{"formula": "tetragonal perovskite monostrontium ruthenate", "sg": "I4/mcm", "measured": "SrRuO3 (orthorhombic distorted perovskite (GdFeO3 type), Pnma): saturation moment per atom = 0.28 μB (high-field magnetization)", "xc": "LDA", "net magnetic moment μ [μ_B/atom]": 0.2}
{"formula": "As2FeAlO6", "sg": "R3m", "xc": "PBEsol0", "net magnetic moment μ [μ_B/atom]": 0.5}
{"formula": "iron palladium", "sg": "R-3m", "case": "(11-20) surface plane, 5.4 Å slab", "xc": "r2SCAN", "net magnetic moment μ [μ_B/atom]": 1.7}
{"formula": "MnO", "case": "(001) film, about 11 Å thick, with Co for the outermost Mn", "xc": "PBEsol", "net magnetic moment μ [μ_B/atom]": 1.8}